Calculated properties

Hf3SeS5, two-dimensional (2D) nanosheet by GGA-PBEsol → lattice parameter along the a axis 6.250 angstrom, avg. NN distance rNN 2.539 angstrom, geometric thickness (center to center of the outermost atoms) 3.059 angstrom
Cd2Zn3S3Se2 (#160) by GGA-PBEsol → lattice parameter along the a axis 3.994 angstrom, unit-cell edge length c 49.33 angstrom, crystallographic density Dx 4.935 g cm⁻³, avg. NN distance rNN 2.409 angstrom
Heusler Co2MnGa (Fm-3m) by GGA-PBEsol → lattice parameter along the a axis 5.633 angstrom, crystallographic density Dx 9.011 g cm⁻³, avg. NN distance rNN 2.439 angstrom; vs experiment: a = 5.77 Å (L21, 298 K)
SnReSe4 (#164), pressurized to 0.5 GPa by rev-vdW-DF2 → lattice parameter along the a axis 3.692 angstrom, unit-cell edge length c 11.65 angstrom, crystallographic density Dx 7.497 g cm⁻³, avg. NN distance rNN 2.630 angstrom, min. Sn–1NN distance 2.699 angstrom, longest Sn–neighbour distance in the first coordination sphere 2.699 angstrom
WMoTe4, two-dimensional (2D) nanosheet, uniaxial strain of -2% parallel to the shortest primitive vector by GGA-PBEsol → lattice parameter along the a axis 3.354 angstrom, b 6.312 angstrom, avg. NN distance rNN 2.719 angstrom, geometric thickness (center to center of the outermost atoms) 4.146 angstrom, min. W–1NN distance 2.682 angstrom, longest W–neighbour distance in the first coordination sphere 2.841 angstrom
In3GaAlSb5 (#8), under biaxial strain of -3% in the (100) plane by GGA-PBE → lattice parameter along the a axis 15.20 angstrom, b 4.444 angstrom, unit-cell edge length c 10.86 angstrom, crystallographic density Dx 5.365 g cm⁻³, avg. NN distance rNN 2.711 angstrom, min. Ga–1NN distance 2.643 angstrom
Ge2BiGaTe5 (#156), under biaxial strain of -4.5% in the (0001) plane by rev-vdW-DF2 → lattice parameter along the a axis 4.029 angstrom, unit-cell edge length c 17.55 angstrom, crystallographic density Dx 7.148 g cm⁻³, avg. NN distance rNN 2.885 angstrom, min. Ga–1NN distance 2.728 angstrom, longest Ga–neighbour distance in the first coordination sphere 3.079 angstrom
Ni2PBr (#187) by GGA-PBEsol → lattice parameter along the a axis 3.333 angstrom, unit-cell edge length c 6.125 angstrom, crystallographic density Dx 6.432 g cm⁻³, avg. NN distance rNN 2.366 angstrom
PtNi2TeO6 (#146), -0.8% axial strain in the [11-20] direction by GGA-PBE → lattice parameter along the a axis 5.347 angstrom, unit-cell edge length c 14.06 angstrom, crystallographic density Dx 7.716 g cm⁻³, avg. NN distance rNN 2.065 angstrom, min. Ni–1NN distance 2.051 angstrom, longest Ni–neighbour distance in the first coordination sphere 2.154 angstrom
Nb4ZrCN4 (#160), pressurized to 7.5 GPa by r²SCAN → lattice parameter along the a axis 3.130 angstrom, unit-cell edge length c 38.37 angstrom, crystallographic density Dx 8.125 g cm⁻³, avg. NN distance rNN 2.196 angstrom
MnO2 (Pnnm) by GGA-PBEsol → lattice parameter along the a axis 4.330 angstrom, b 4.417 angstrom, unit-cell edge length c 2.832 angstrom, crystallographic density Dx 5.331 g cm⁻³, avg. NN distance rNN 1.867 angstrom; vs experiment: MnO2 (pyrolusite, P42/mnm): density 5.026 g/cm³ (specific gravity)
Na2CuF4 (P21/c), +0.75% biaxial strain in the (100) plane by GGA-PBEsol → lattice parameter along the a axis 3.282 angstrom, b 9.285 angstrom, unit-cell edge length c 5.673 angstrom, crystallographic density Dx 3.569 g cm⁻³, avg. NN distance rNN 2.018 angstrom, min. F–1NN distance 1.905 angstrom; vs experiment: Na2CuF4 (P21/c): a = 3.267 Å (single crystal, single-crystal X-ray diffraction, on the paper's own axes)
Li5AgCl6 (#12), under biaxial strain of -2% in the (010) plane by LDA → lattice parameter along the a axis 18.26 angstrom, b 3.626 angstrom, unit-cell edge length c 6.081 angstrom, crystallographic density Dx 3.106 g cm⁻³, avg. NN distance rNN 2.463 angstrom, min. Cl–1NN distance 2.427 angstrom
wurtzite CdS, under biaxial strain of -0.8% in the (0001) plane by GGA-PBE → lattice parameter along the a axis 4.167 angstrom, unit-cell edge length c 6.883 angstrom, crystallographic density Dx 4.636 g cm⁻³, avg. NN distance rNN 2.559 angstrom, min. Cd–1NN distance 2.559 angstrom, longest Cd–neighbour distance in the first coordination sphere 2.569 angstrom; vs experiment: unstrained CdS (hexagonal, P63mc): a = 4.137, c = 6.716 Å, density 4.826 g/cm³ (single crystal, 298 K)
RuSTe (Cm), +1% biaxial strain in the (001) plane by GGA-PBEsol → lattice parameter along the a axis 18.81 angstrom, b 3.744 angstrom, unit-cell edge length c 5.086 angstrom, crystallographic density Dx 7.253 g cm⁻³, avg. NN distance rNN 2.410 angstrom, min. Te–1NN distance 2.543 angstrom
YGaSn (#189) by GGA-PBEsol → lattice parameter along the a axis 7.475 angstrom, unit-cell edge length c 4.190 angstrom, crystallographic density Dx 6.816 g cm⁻³, avg. NN distance rNN 2.769 angstrom